DFT results

compound; symmetry; case; method; remark; result; experiment
zinc telluride; -; +3% [110] uniaxial strain; GW (G0W0 from PBE); -; calculated band gap 1.59 eV; unstrained ZnTe (cubic, F-43m): band gap = 2.25 eV (300 K)
Cd2SSe; #156; ε_biax = +2.25% in the (0001) plane, all other strains zero; PBE+D4; -; "energy relative to the unstrained cell 9.831 meV/atom; mean in-plane stress, positive in tension 2.479 GPa"; -
SnPbSSe; #123; -; DFT-PBE; -; energy of formation -0.47 eV per atom; -
In3P2Sb; I-4m2; -; DFT (LDA); -; volume 27.6 Å³ per atom; -
Pd2ZrSrAs2; #160; -; PET-OMat-S (machine-learned potential); without LO-TO splitting; top optical phonon 226 cm⁻¹; -
HfZr2Al2N5; R-3m; -; vdW-DF-cx; -; volume 10.6 Å³ per atom; -
bismuth antimonate; #14; -; PBE+D4; -; lowest optical phonon at the zone centre (negative if imaginary) 46.61 cm⁻¹; -
PbSi5C3Ge3; #156; -; rev-vdW-DF2; -; calculated band gap 0.00 eV; -
fluorite-type CuAl2; -; ε_biax = -3% in the (001) plane, all other strains zero; DFT-PBEsol; without LO-TO splitting; top optical phonon 336 cm⁻¹; -
α-gallium(III) oxide; -; ε_biax = +2.4% in the (0001) plane; DFT-PBEsol; without LO-TO splitting; top optical phonon 639 cm⁻¹; Ga2O3 (corundum, R-3c): highest zone-centre phonon = 686.7 cm⁻¹ (film, Raman scattering)
InAu; #221; -; DFT-PBE; -; volume 21.6 Å³ per atom; -
NiPt; #166; -; WC; -; "density of states within about 0.2 eV of the Fermi level 1.428 states/eV per atom; mean Fermi velocity 3.443 10⁵ m/s; spin polarisation near the Fermi level -63.85 %; largest spin moment on one atom 0.799 μB"; Ni0.5Pt0.5 (alloy, Fm-3m): ordered moment = 0.28 μB (for Ni, magnetic diffuse neutron scattering)
Pd4Se; P-421c; +1% uniaxial strain along [001]; DFT-r2SCAN; -; "density of states within about 0.2 eV of the Fermi level 0.462 states/eV per atom; energy relative to the unstrained cell 0.387 meV/atom; uniaxial stress, positive in tension 0.728 GPa"; -
B12PbSi; P4/mmm; -; DFT-PBEsol; -; calculated smallest direct gap 0.367 eV; -
SnLiCsN2; #115; ε_biax = +1% in the (001) plane; GW (G0W0 from PBE); -; calculated smallest direct gap 1.308 eV; -
Al4GaP5; #44; fixed GaAl4As5 cell; HSE06@PBE; -; calculated smallest direct gap 2.510 eV; -